Calculated properties

compound, space group, system, theory, calculated band gap [eV], expt.
TiHf2Sr2KON5, P4/nmm, -, HSE06, 1.9, -
ZnCu2SiTeS3, Cm, -, HSE06, 1.9, -
Ba7Sr6HgO28, P-1, -, DD-r²SCANH with spin-orbit coupling, 4.6, -
IrAlCl6, P2/c, -, HSE06, 3.7, -
Mo13S25, Pmma, -, r²SCAN+D4, 0.0, -
FeMnYO4, P21/c, -, HSE06, 2.1, -
GeTeSe, I212121, -, HSE06, 1.3, -
ZnUAsN, R-3m, -, HSE06, 0.3, -
HgNa2Te, Fm-3m, start: r²SCAN, GW (G0W0@r²SCAN), 1.7, -
ordered Mg0.5Zn0.5O, Pmc21, -, HSE06, 3.9, "Mg0.5Zn0.5O (alloy): band gap 4.5 eV (film, metastable solid solution)"
Zn35Pd2O39, P3, -, HSE06, 2.2, -
VAl2O4, Imma, -, r2SCAN, 1.3, -
double perovskite Ba2LiIO6, -, -, HSE06, 4.2, -
W8V2TiCsSi22N44, Pm, -, r2SCAN, 0.1, -
ZnMgPN3, Cc, -, HSE06, 4.7, -
Ba2SrO6, I4/mmm, -, HSE06, 4.0, -
TiMgCu2Sr2S6, P21/c, -, r²SCAN+rVV10, 0.4, -
RuOsSi3, Pbcn, -, HSE06, 1.3, -
CdCuLiSiSe2S2, C2, -, HSE06, 2.4, -
Bi11CmO12(SO3)6, P1, -, HSE06, 3.4, -
antiperovskite Ca3SbN, -, -, HSE06, 1.1, -
NiScGe, Pnma, -, r2SCAN, 0.0, -
CdCu2Ge3S8, P1, -, HSE06, 1.9, -
LiNbIrAl, F-43m, -, HSE06, 0.6, -
SnCd6O8, Fm-3m, -, HSE06, 1.4, -
GdSb17As6TeS35, P1, -, HSE06, 1.9, -
beta-TeO3, -, -, HSE06, 3.0, "band gap 3.25 eV (VF3-type rhombohedral (phase I, beta-TeO3), powder)"
BeFe, P4/mmm, -, r2SCAN, 0.0, -
rhombohedral GaF3, -, -, an optimally tuned hybrid with spin-orbit coupling, 10.9, band gap 9.6 eV (rhombohedral)
SnScTe2, R-3m, -, r2SCAN, 0.0, -
LaTlO3, Pnma, -, HSE06, 1.9, -
Zn8Cu16PbSi7Te32, P-42m, -, HSEsol, 0.6, -